| Crystal | Symmetry | Case | Theory | Remark | Atomic volume [A^3/atom] | expt. |
|---|---|---|---|---|---|---|
| Pb$_{3}$Zn$_{2}$SeTe$_{4}$ | No. 160 | - | optB88-vdW | - | 36.6 | - |
| MoC | Cmcm | - | r2SCAN+SOC | - | 11.3 | - |
| Rb$_{2}$CdF$_{2}$Cl$_{2}$ | No. 139 | at 6 gigapascals | PET-MAD-S 1.6+D3(BJ) (machine-learned potential) | - | 20.4 | - |
| TaNbWMo | F-43m | - | PET-OMat-S (machine-learned potential) | - | 17.0 | - |
| rhombohedral elemental antimony | - | - | HSEsol | - | 29.6 | volume 29.96 Å³/atom (4 K, diffraction) |
| SrCaAg4 | Cm | - | r2SCAN meta-GGA | - | 24.3 | - |
| diamond-cubic germanium | - | - | HSE06 hybrid DFT | - | 23.0 | volume 22.63 Å³/atom (298 K, diffraction) |
| Ga$_{2}$AlPAs$_{2}$ | No. 119 | +1.6% (001) biaxial strain | GGA-PBEsol | - | 22.2 | - |
| YAl$_{3}$O$_{6}$ | No. 146 | uniaxially strained by +2.25% along [0001] | HISS | - | 9.6 | - |
| Hg$_{3}$CdSe$_{2}$Te$_{2}$ | No. 160 | - | HSE12 | - | 32.1 | - |
| ordered Cd$_{0.75}$Hg$_{0.25}$Se | No. 215 | - | PET-MAD-S 1.6 (machine-learned potential) | - | 29.1 | - |
| Li$_{2}$AlF$_{6}$ | No. 164 | - | HSE06 hybrid DFT | - | 18.7 | - |
| CaLa2VO6 | R-3 | - | r2SCAN+D3(BJ) | - | 13.1 | - |
| Zr$_{2}$PdAl$_{2}$ | No. 127 | - | GGA-PBEsol | - | 18.1 | - |
| SrAuAs | P63/mmc | - | TM | - | 24.1 | - |
| NbRuPd | No. 194 | - | HISS+SOC | - | 15.1 | - |
| Li$_{3}$VS$_{3}$Se | No. 160 | - | HSE06 hybrid DFT | - | 27.0 | - |
| CsKPdH$_{2}$ | No. 107 | - | PET-MAD-S 1.6 (machine-learned potential) | - | 23.8 | - |
| ordered Cd$_{0.5}$Zn$_{0.5}$S | No. 31 | - | r2SCAN meta-GGA | - | 22.3 | - |
| LiScAuTl | F-43m | - | MS2 | - | 18.1 | - |
| TaGeSi | No. 43 | - | GAM | doubtful: it relaxed to a cell whose proportions differ from the given one's by over 8% | 14.4 | - |
| NiCu3Ga2 | P-3m1 | - | r2SCAN meta-GGA | - | 12.6 | - |
| InSbTe$_{2}$ | No. 123 | - | MS-B86bl | - | 30.6 | - |
| HfZrSnSe$_{6}$ | No. 146 | - | rVV10 | - | 26.5 | - |
| V2PdAgS4 | P-3m1 | - | r2SCAN+SOC | - | 16.5 | - |
| HfNiGe | Pnma | - | PET-OMAD-S (machine-learned potential) | - | 14.9 | - |
| NaLi$_{2}$BrI$_{2}$ | No. 139 | at 1 gigapascals | HSE06 hybrid DFT | - | 25.8 | - |
| Zr$_{2}$AlC | No. 12 | - | GGA-PBEsol | - | 16.9 | - |
| AlNO$_{4}$ | No. 4 | - | GGA-PBEsol | - | 11.1 | - |
| ordered RuGa$_{0.5}$Al$_{0.5}$ | No. 123 | - | DFT-LDA | - | 13.0 | - |
| MgAgAs-type TiPtGe | - | at 10 gigapascals | SevenNet-l3i5 (machine-learned potential) | - | 16.9 | - |
| Ca2ScTaO6 | I4/m | - | AM05 | - | 12.3 | - |